Simulation summary

[HSE06] CaMg2Se3 (Immm), on the lattice of CaMg2S3: calculated minimum direct energy gap = 3.738 eV
[HISS+SOC] CuInTe2 (I-42d): calculated minimum direct energy gap = 1.037 eV [expt.: band gap = 1.06 eV]
[HSE06] GaTaO4 (gallium tantalate) (Cmmm): calculated minimum direct energy gap = 3.592 eV
[HSE06] Al5As3Sb2 (Imm2): calculated minimum direct energy gap = 1.375 eV
[GW (G0W0 from HSE06)] KMg4Sb3 (R-3m): calculated minimum direct energy gap = 1.924 eV
[PBEsol] Na3TeF (Pm-3m), -2.4% biaxial strain in the (001) plane: calculated minimum direct energy gap = 2.517 eV
[HSE06] Ca2InSbO6 (C2/m), +1.6% biaxial strain in the (100) plane, other dimensions held: calculated minimum direct energy gap = 3.717 eV [expt.: unstrained Ca2InSbO6 (P21/c): band gap = 4.5 eV (powder, diffuse reflectance)]
[B3PW91] Al3PAsSb (P3m1), +2.4% biaxial strain in the (11-20) plane, other dimensions held: calculated minimum direct energy gap = 1.451 eV
[vdW-DF3-opt1] BeMg2ZnSeTe3 (Amm2): calculated minimum direct energy gap = 1.183 eV
[GW (G0W0 from HSE06)] LiSiNO (Pmmn), on the lattice of LiTiNO: calculated minimum direct energy gap = 5.077 eV
[PBEsol] double perovskite strontium aluminum tantalate (Fm-3m): calculated minimum direct energy gap = 3.652 eV
[r2SCAN+rVV10] LaCN2Br (P21/m): calculated minimum direct energy gap = 3.838 eV
[PBEsol] Mg2Cd3S5 (Imm2), +2% biaxial strain in the (100) plane: calculated minimum direct energy gap = 1.474 eV
[HSEsol] Ca2MoO5 (C2), at 3 GPa: calculated minimum direct energy gap = 4.693 eV
[DD-r2SCANH] CdTiBr6 (R-3): calculated minimum direct energy gap = 2.731 eV
[HSE06+D3(BJ)] YHBrI (R3m): calculated minimum direct energy gap = 4.228 eV, directionally averaged hole effective mass (harmonic mean) = 0.870 mₑ, Hill-averaged shear modulus G_H = 20.94 GPa, Hill Young's modulus E_H = 51.76 GPa, elastic modulus C11 = 101.9 GPa, elastic modulus C12 = 22.16 GPa
[HSE06] KNaTiF6 (P312): calculated minimum direct energy gap = 7.414 eV
[PBEsol+U] stannite Cu2ZnSiTe4 (I-42m), +1.5% uniaxial strain along [110], other dimensions held: calculated minimum direct energy gap = 0.365 eV [expt.: unstrained Cu2ZnSiTe4 (tetragonal, I-42m): band gap = 1.47 eV]
[GW (G0W0 from r2SCAN)] HgGaBr4 (P-1), at 1.5 GPa: calculated minimum direct energy gap = 4.280 eV
[PBE0] SnSi7 (I-42m), at 2 GPa: calculated minimum direct energy gap = 1.764 eV
[evGW0@r2SCAN] Li2TlAsI6 (R-3), +2% uniaxial strain along [0001], other dimensions held: calculated minimum direct energy gap = 3.400 eV
[HSE06] MgCdZn3S5 (R3m), -2% biaxial strain in the (0001) plane: calculated minimum direct energy gap = 2.861 eV
[DD-r2SCANH] Ag2SrI4 (C2/m): calculated minimum direct energy gap = 4.550 eV
[GW (G0W0 from HSE06)] In2GaN3 (P-3m1), +1.5% uniaxial strain along [0001]: calculated minimum direct energy gap = 1.556 eV
[HSE06] GaAlSb2 (P2_1/m): calculated minimum direct energy gap = 0.740 eV, directionally averaged hole effective mass (harmonic mean) = 0.211 mₑ
[PBEsol+D3(BJ)] In3AlP3As (Amm2): calculated minimum direct energy gap = 0.778 eV
[HSE06] B2PN (I-42d): calculated minimum direct energy gap = 3.356 eV
[RS-DDH+SOC] Ba3Lu2Se6 (I4/mmm): calculated minimum direct energy gap = 2.307 eV
[PBEsol] NaRhS2 (P-3m1): calculated minimum direct energy gap = 1.022 eV
[DSH+SOC] BeCdGe2As4 (I-4), -1% uniaxial strain along [001]: calculated minimum direct energy gap = 1.090 eV
[r2SCAN] Si7C (I-42m): calculated minimum direct energy gap = 0.589 eV
[HSEsol] CuSc4AlTe8 (P-42m): calculated minimum direct energy gap = 1.738 eV